Task: estimate the DFT (PBEsol) result for orthorhombic GaAlIn2Sc8 in Imm2.
Answer: formation energy -0.42 eV/atom

Q: What does PET-OMat-S (machine-learned potential) give for tetragonal Al2InP2Sb in I-4m2?
A: The formation energy is -0.30 eV/atom.

Q: What does HSE06 hybrid DFT give for tetragonal Al2Mo in P4/mmm (remark: doubtful: it includes the strain energy of another functional's geometry)?
A: The formation energy is -0.10 eV/atom.

Q: What does r2SCAN meta-GGA give for tetragonal ZnRh2Ta in I4/mmm?
A: The formation energy is -0.65 eV/atom.

Task: estimate the DFT-LDA result for trigonal Hg2PdY3 in P-3m1.
Answer: formation energy -0.72 eV/atom

Task: estimate the HSE06 hybrid DFT result for cubic PtGe2 in Fm-3m.
Answer: formation energy -0.37 eV/atom

Q: What does DFT (PBEsol) give for orthorhombic MgSiPAs in I212121?
A: The formation energy is -0.35 eV/atom.

Task: estimate the DFT-LDA result for CuAsS in Pmn21.
Answer: formation energy -0.17 eV/atom
Measurements on CuAsS (Pnma) find a formation enthalpy of -64.3 kJ/mol, or -0.222 eV per atom (at 298 K, by electromotive force measurements).

Q: What does PET-OMat-S (machine-learned potential) give for cubic Ga2Mg6N in Fm-3m?
A: The formation energy is -0.28 eV/atom.

Task: estimate the HSE06 hybrid DFT result for tetragonal InMgCa in I4/mmm (remark: doubtful: it includes the strain energy of another functional's geometry).
Answer: formation energy -0.31 eV/atom

Q: What does DFT (PBEsol) give for monoclinic Ir10ReMn in C2/m (remark: doubtful: it relaxed to a cell whose proportions differ from the given one's by over 8%)?
A: The formation energy is -0.11 eV/atom.

Task: estimate the PET-OMat-S+D3(BJ) (machine-learned potential) result for orthorhombic Cu2LiNaS2 in Imm2.
Answer: formation energy -0.74 eV/atom

Task: estimate the DFT (PBEsol) result for tetragonal Cd2OSe in I-42d.
Answer: formation energy -0.75 eV/atom

Q: What does MACE-MPA-0 (machine-learned potential) give for cubic FeMoV2 in Fm-3m?
A: The formation energy is -0.12 eV/atom.

Task: estimate the AM05 result for cubic Ir2ZrSc in Fm-3m.
Answer: formation energy -0.85 eV/atom

Q: What does PET-OMAD-S (machine-learned potential) give for trigonal Al9TiY2 in P-3m1?
A: The formation energy is -0.40 eV/atom.